- wurtzite H₄NF: HSE06@PBE calculated band gap Eg 7.96 eV
- spinel Y₂CdS₄ (space group Fd-3m, no. 227), +0.5% biaxial strain parallel to (001): r2SCAN calculated band gap Eg 1.57 eV
- Cd2MgSeTe2 (space group P3m1): r²SCAN+rVV10 calculated band gap Eg 0.92 eV
- Hf2ZrTiS8 (space group P-42m), at 5 GPa: HSEsol calculated band gap Eg 1.35 eV
- KSrCO3F (space group P-6m2), +1% biaxial strain in the (0001) plane: PBEsol calculated band gap Eg 4.31 eV [expt.: unstrained KSrCO3F (P-6m2): optical gap 6.36 eV (single crystal, UV transmission cut-off wavelength)]
- tungsten sulfide WS₂ (space group P6₃/mmc, no. 194), +1.2% [11-20] uniaxial strain: GW (G0W0@PBE) calculated band gap Eg 1.34 eV [expt.: unstrained WS2 (P63/mmc): band gap 1.4 eV (bulk, indirect)]
- Sc6InN7 (space group R-3m), +1.5% biaxial strain in the (0001) plane: PBE calculated band gap Eg 0.26 eV
- mixed-valence perovskite CsAuCl₃: PBE calculated band gap Eg 0.52 eV
- Li2SbNbO6 (space group R3): HSE06@PBE calculated band gap Eg 4.83 eV
- Sn₂SeTe₃ (space group Pm, no. 6), constrained to the Pt₂SeTe₃ lattice: RPBE calculated band gap Eg 0.00 eV
- Mo2As2O (space group R-3m): r2SCAN calculated band gap Eg 0.00 eV
- Cs₂Ge₂Cl₃Br₃ (space group P-4m2, no. 115): PBEsol calculated band gap Eg 0.44 eV
- strontium aluminum titanium oxide SrAl₂TiO₆ (space group R32, no. 155): HSE06 calculated band gap Eg 3.11 eV
- Si3Ge3N8 (space group Pm), +1% biaxial strain in the (001) plane: HSE06@PBE calculated band gap Eg 4.42 eV
- yttrium selenide Y₂Se₃, two-dimensional crystal: HSE06@PBE calculated band gap Eg 3.01 eV
- barium strontium tin oxide Ba₂SrSn₃O₉ (space group P4/mmm, no. 123): PBE calculated band gap Eg 0.59 eV
- lithium tantalum oxide LiTaO₃ (space group P2₁/c, no. 14): HSE06 calculated band gap Eg 5.59 eV [expt.: LiTaO3 (R3c): band gap 4.7 eV]
- Ag3Cu3AlSn (space group Pm), +3.6% biaxial strain in the (001) plane: r2SCAN calculated band gap Eg 0.00 eV
- vanadium hafnium niobium carbide VHf₂NbC₄ (space group Pmmm, no. 47): TPSS calculated band gap Eg 0.00 eV
- HfZrP₂F₂, two-dimensional crystal: HSE06@PBE calculated band gap Eg 1.61 eV
- rhombohedral AsI3 (space group R-3), on the lattice of SbI3: HSE06@PBE calculated band gap Eg 2.81 eV [expt.: unstrained AsI3 (R-3): band gap 2.08 eV (293 K, indirect, optical absorption)]
- InBN₂ (space group P3m1, no. 156): PBE0@PBE calculated band gap Eg 2.50 eV
- CoNiGeSi (space group Pm, no. 6), -1.6% [100] uniaxial strain: PBEsol calculated band gap Eg 0.00 eV
- Ta-Mo-Co compound TaMoCo₄ (space group F-43m, no. 216): PBE calculated band gap Eg 0.00 eV
- hafnium zirconium oxide HfZrO₄ (space group P-4m2, no. 115): mBJ calculated band gap Eg 5.31 eV
- Sr6N2BiP (space group Fm-3m): HSE06@PBE calculated band gap Eg 1.38 eV
- Ga₄TeSe₂S (space group P3m1, no. 156): GW (G0W0@PBEsol) calculated band gap Eg 1.31 eV
- Ta2S5 (space group C2/m): PBE calculated band gap Eg 0.00 eV
- double perovskite Cs₂CuInBr₆: r²SCAN+D3(BJ) calculated band gap Eg 0.00 eV
- GeSn3O8 (space group P2/m): GW (G0W0@PBE) calculated band gap Eg 2.52 eV
- mercury zinc telluride HgZn₂Te₃ (space group P3m1, no. 156): PBE+D4 calculated band gap Eg 0.29 eV
- Hg₅SSe₄ (space group I-4m2, no. 119): PBEsol calculated band gap Eg 0.00 eV